Calculated properties

Within r2SCAN+D4, C14 HfMn2 (P63/mmc, #194) (remark: in its own antiferromagnetic order) is found to have a magnetization M of 0.00 μB per atom.
cubic perovskite barium iridate was studied in r2SCANh, where its magnetization M equals 0.20 μB per atom. Experimentally, BaIrO3 (9R, C2/m) has a saturation moment per atom of 0.006 μB (single crystal, weak ferromagnetism, approximate, below Tc).
CrSb2 (Pnnm) was studied in revPBE+D3 (remark: D3 may have made this false; in its own antiferromagnetic order), where its magnetization M equals 0.00 μB per atom. When CrSb2 (I4/mcm) is measured, the saturation moment per atom is 0.4 μB (saturation moment).
Within BLYP, USi2 (uranium disilicide) (I41/amd, #141) (remark: in its own antiferromagnetic order) is found to have a magnetization M of 0.00 μB per atom.
LuCo3 (R-3m) was studied in PBE+D3, where its magnetization M equals 0.90 μB per atom.
half-Heusler niobium iron antimonide was studied in rVV10, where its magnetization M equals 0.00 μB per atom.
cubic Laves phase LaRu2 was studied in GGA-PBE, where its magnetization M equals 0.00 μB per atom.
Heusler Mn2VAl was studied in vdW-DF-cx, where its magnetization M equals 0.50 μB per atom. When it is measured, the saturation moment per atom is 0.485 μB (L21, 5 K).
Within AM05, cubic Laves phase GdPt2 is found to have a magnetization M of 2.34 μB per atom. Experiment gives it a net moment of 2.33 μB/atom (roughly, by magnetic measurements).
tetragonal TiRh was studied in vdW-DF2, where its magnetization M equals 0.00 μB per atom.
barium iron selenide (BaFe2Se3) (Pnma, #62) was studied in MS2 (remark: in its own antiferromagnetic order), where its magnetization M equals 0.00 μB per atom.
Within RPBE, C15 ZrV2 is found to have a magnetization M of 0.00 μB per atom.